First-principles data

| crystal | symmetry | method | remark | result | experiment |
|---|---|---|---|---|---|
| Ta9V2S2 | No. 139 | DFT-r2SCAN | - | net moment 0.00 μB per atom | - |
| TeSeO4 | No. 46 | r²SCAN+rVV10 | - | volume 15.2 Å³ per atom | TeSeO4 (P1): volume = 15.14 Å³/atom (diffraction) |
| Mg4MnO4N(001) surface | No. 139 | DFT-r2SCAN | on the MnN side of (001), next to Mn and N | barrier to splitting gaseous H2 in r2SCAN 0.75 eV; transition-state energy for splitting H2 in r2SCAN 0.75 eV; energy of H2's fragments side by side in r2SCAN -0.16 eV | - |
| Ta4MoC5(310) surface | No. 87 | DFT-r2SCAN | - | adsorption energy of whole H2O in r2SCAN -0.65 eV | - |